DFT results

PET-OMat-S+D3(BJ) (machine-learned potential) predicts that monoclinic indium monosulfide (C2/m) (remark: without LO-TO splitting) has an ω_max(Γ) of 287 cm-1. In the lab, InS (Pnnm) shows a highest zone-centre phonon of 317.6 cm⁻¹ (single crystal, 300 K, Raman scattering).

PET-OMat-S (machine-learned potential) predicts that rhombohedral STO (R3m) (remark: without LO-TO splitting) has an ω_max(Γ) of 543 cm-1. As measured, SrTiO3 (cubic perovskite, Pm-3m) has a highest zone-centre phonon of 546 cm⁻¹ (earlier experimental reports).

PET-OMAD-S (machine-learned potential) gives rhombohedral ordered TiTa0.5Nb0.5N2 (R3m) (remark: without LO-TO splitting) an ω_max(Γ) of 615 cm-1.

MACE-MPA-0 (machine-learned potential) predicts that rock-salt lanthanum monosulfide (remark: without LO-TO splitting) has an ω_max(Γ) of 226 cm-1.

PBE+D3(BJ) gives tetragonal ordered Zn0.5Hg0.5I2 (P-4m2) (ε = -2.4% along [100], all other strain components zero) (remark: without LO-TO splitting) an ω_max(Γ) of 200 cm-1.

GGA-PBE predicts that hexagonal Zn2In2O5 (P6_3/mmc) (remark: without LO-TO splitting) has an ω_max(Γ) of 649 cm-1.

GGA-PBE predicts that Ca3In (Fm-3m) (remark: without LO-TO splitting) has an ω_max(Γ) of 180 cm-1.

GGA-PBE predicts that rhombohedral SrPbCl4 (R-3m) (uniaxial [11-20] strain of +4.5%) (remark: without LO-TO splitting) has an ω_max(Γ) of 174 cm-1.

GFN1-xTB (tight binding) predicts that trigonal ordered Bi2Se0.75S0.25 (P3m1) (remark: doubtful: it relaxed to a cell whose proportions differ from the given one's by over 8%; without LO-TO splitting) has an ω_max(Γ) of 245 cm-1.

GFN1-xTB (tight binding) predicts that tetragonal Ga2AlP3 (I-4m2) (remark: without LO-TO splitting) has an ω_max(Γ) of 385 cm-1.

GGA-PBE predicts that rhombohedral RbKSn2O3 (R-3m) (+1% biaxial strain parallel to (0001), zero out-of-plane strain) (remark: without LO-TO splitting) has an ω_max(Γ) of 599 cm-1.

GFN1-xTB (tight binding) predicts that gallium nitride (uniaxial [11-20] strain of +1.5%) (remark: without LO-TO splitting) has an ω_max(Γ) of 459 cm-1. Measurements on unstrained GaN (P63mc) find a highest zone-centre phonon of 692 cm⁻¹ (300 K, inelastic x-ray scattering).

SevenNet-0 (machine-learned potential) predicts that rhombohedral Y2PtSnO6 (R-3) (remark: without LO-TO splitting) has an ω_max(Γ) of 548 cm-1.

r2SCAN+rVV10 predicts that trigonal ordered CuIn0.5Ga0.5O2 (P-3m1) (remark: without LO-TO splitting) has an ω_max(Γ) of 748 cm-1.

MACE-MPA-0 (machine-learned potential) gives PdAuSn8 (C222) (remark: without LO-TO splitting) an ω_max(Γ) of 138 cm-1.

WC gives MgSiO3 (R32) (remark: without LO-TO splitting) an ω_max(Γ) of 818 cm-1. Measurements on MgSiO3 (R-3) find a highest zone-centre phonon of 802 cm⁻¹ (powder, 293 K, Raman spectroscopy).